First-principles data

Compound; Symmetry; Case; Functional; Remark; Result; lab value
ReAl2; P6222; -; DFT-r2SCAN; -; "density 9.29 g/cm3; energy above the convex hull of competing phases 41 meV atom⁻¹; cohesive energy 5.24 eV atom⁻¹; Fermi-level density of states 0.52 per eV per atom"; -
orthorhombic zinc metasilicate pyroxene; -; -; DFT-HSE06; -; calculated smallest direct band-gap energy Eg,dir 5.54 eV; -
TlCuCd2Sb2Se6; I-42m; -; DFT-r2SCAN; -; "rigidity modulus 12 GPa; elastic modulus 31 GPa"; -
KN₃H; P1, No. 1; -; DFT-HSE06; without LO-TO splitting; ω_max(Γ) 3571 cm-1; -
Ga₃Zn₂N₄; Pbam, No. 55; -; DFT-r2SCAN; -; "density 6.10 g/cm3; energy above the convex hull of competing phases 78 meV atom⁻¹; cohesive energy 3.77 eV atom⁻¹"; -
MnSnGeO6; Pna21; -; r2SCAN+U; -; ΔEf -1.87 eV atom⁻¹; -
SnLu₄Ge₂O₁₂; C2/m, No. 12; temperature: 300; DFT-r2SCAN; -; "phonon thermal conductivity κph in the direction where it is highest, from the Boltzmann equation with r2SCAN at 300 K 13.78 W/(m K); isotopically pure average lattice thermal conductivity at 300 K (r2SCAN, BTE) 12.73 W/(m K); τ_4ph⁻¹/τ_tot⁻¹ for heat-carrying modes (r2SCAN-BTE, T = 300 K) 2.7 %; mean free path above which phonons carry half of the heat at 300 K (Boltzmann transport, r²SCAN) 99.3 nm; r2SCAN phonon thermal conductivity in the a direction at 300 K from Boltzmann transport theory 12.56 W/(m K); κ_lat,b (300 K, BTE, r2SCAN) 13.78 W/(m K)"; -
Hg4ZnAs2Cl4; I-4; -; r2SCAN+rVV10; -; magnetization M 0.00 μB/atom; -
GeSi₂P₄; I4̄2m, No. 121; -; TASK; -; calculated Eg,dir^TASK − Eg,fund^TASK 0.48 eV; -
Ca₄HoO₁₀B₃; Cm, No. 8; -; DFT-r2SCAN; -; ΔEf -3.24 eV atom⁻¹; -
Sr9Mg4AgBi9; Pmc21; temperature: 300; r2SCAN+rVV10; -; "τ_4ph⁻¹/τ_tot⁻¹ for heat-carrying modes (r2SCAN-BTE, T = 300 K) 10.8 %; mean free path above which phonons carry half of the heat at 300 K (Boltzmann transport, r²SCAN) 20.1 nm"; -
GaZnGeN₃; P2₁, No. 4; -; DFT-HSE06; -; "calculated smallest direct band-gap energy Eg,dir 3.16 eV; calculated Eg^SOC 3.16 eV; density 6.08 g/cm3; energy above the convex hull of competing phases 5 meV atom⁻¹"; GaZnGeN3 (alloy, P63mc): band gap = 3.03 eV (diffuse reflectance)